We ran PBE0 on Bi2Sb4Se2Te7 (C2/m) (+2.4% uniaxial strain along [010]) (remark: doubtful: the step to a band edge, which was taken from another method's bands, may not hold here) and found that its theoretical bandgap is 0.00 eV.
When TaWAl6 (P4/mmm) is calculated with r2SCAN meta-GGA, the density of electronic states g(E) within roughly 0.2 eV on either side of the Fermi level is 0.390 states/eV per atom.
When Mn$_2$P (P$\bar{6}$2m, #189) (ISPIN = 1) is calculated with DFT (PBEsol) (remark: doubtful: the average over energy may be far from the value at the Fermi level itself, and can even change the other way), the density of electronic states g(E) within roughly 0.2 eV on either side of the Fermi level is 1.110 states/eV per atom.
We ran DFT-LDA on PbSnSeTe (P3m1) and found that its cell volume per atom is 37.1 Å³ per atom.
When ScGaAl$_2$S$_6$ (R3, #146) is calculated with MACE-MPA-0 (machine-learned potential), the cell volume per atom is 18.7 Å³ per atom.
When Bi$_4$OSe$_4$Te (Cm, #8) is calculated with PBE+D3(BJ), the cell volume per atom is 28.2 Å³ per atom.
We ran PW91 on InSb and found that its VRH shear modulus G is 19.95 GPa, its VRH Young's modulus is 51.00 GPa, its C11 is 56.00 GPa, its C12 is 29.38 GPa, its C44 is 26.17 GPa and its ν$_H$ is 0.278. Measurements on it find a shear modulus of 22.1 GPa (isotropic average of measured elastic constants), a Young's modulus of 61.9 GPa (zincblende, isotropic polycrystal average), a C11 of 66 GPa (zincblende), a C12 of 36.7 GPa (ZnS type, single crystal, adiabatic), a C44 of 30.2 GPa (cubic ZnS structure) and a Poisson's ratio of 0.298 (isotropic average of measured elastic constants).
We ran PET-OMat-S+D3(BJ) (machine-learned potential) on YSc3InN5 (Cm) (+1.2% uniaxial strain along [010]) and found that its total energy per atom referenced to zero strain is 1.719 meV/atom and its uniaxial normal stress (compression negative) is 3.766 GPa.
We ran DFT (PBE) on Hf$_3$WO$_8$ (Cmmm, #65) (-0.5% isotropic strain within the (001) plane) and found that its unit-cell edge length a is 6.788 Å, its unit cell dimension b is 6.870 Å, its length of lattice vector c is 6.370 Å, its crystal density is 9.472 g/cc, its average nearest-neighbor distance is 2.052 Å and its minimum distance from Hf to its nearest neighbors is 2.071 Å.
We ran r2SCAN meta-GGA on Cu$_2$Sb (P4/nmm, #129) and found that its cell volume per atom is 16.2 Å³ per atom. In the lab, it shows a volume of 16.28 Å³/atom (diffraction).
When In$_3$GaTe$_4$ (P3m1, #156) is calculated with r2SCAN+D3(BJ), the cell volume per atom is 34.3 Å³ per atom.
We ran DFT (PBEsol) on BaFe$_2$SnO$_6$ (R3, #146) (lattice parameters set to BaFe$_2$TiO$_6$ values) and found that its average nearest-neighbor distance is 1.997 Å and its ⟨d⟩ from the Sn site to its 6 NNs is 2.093 Å.
When BaHfH$_6$ (C2/m, #12) is calculated with DFT (PBEsol), the density of electronic states g(E) within roughly 0.2 eV on either side of the Fermi level is 0.019 states/eV per atom.
When AlTaO$_4$ (Cmmm, #65) is calculated with DFT (PBEsol) (remark: without LO-TO splitting), the maximum zone-center phonon frequency (no LO-TO splitting) is 841 1/cm.
When Sn$_4$Ge$_3$Si$_5$ (Cm, #8) (under 4 GPa pressure) is calculated with DFT (PBEsol), the unit-cell edge length a is 9.917 Å, the unit cell dimension b is 4.074 Å, the length of lattice vector c is 15.70 Å, the crystal density is 4.597 g/cc, the average nearest-neighbor distance is 2.424 Å and the minimum distance from Si to its nearest neighbors is 2.369 Å.
When IrNiGe (P63/mmc) is calculated with SevenNet-l3i5 (machine-learned potential), the ΔH$_f$ is -0.21 eV/atom.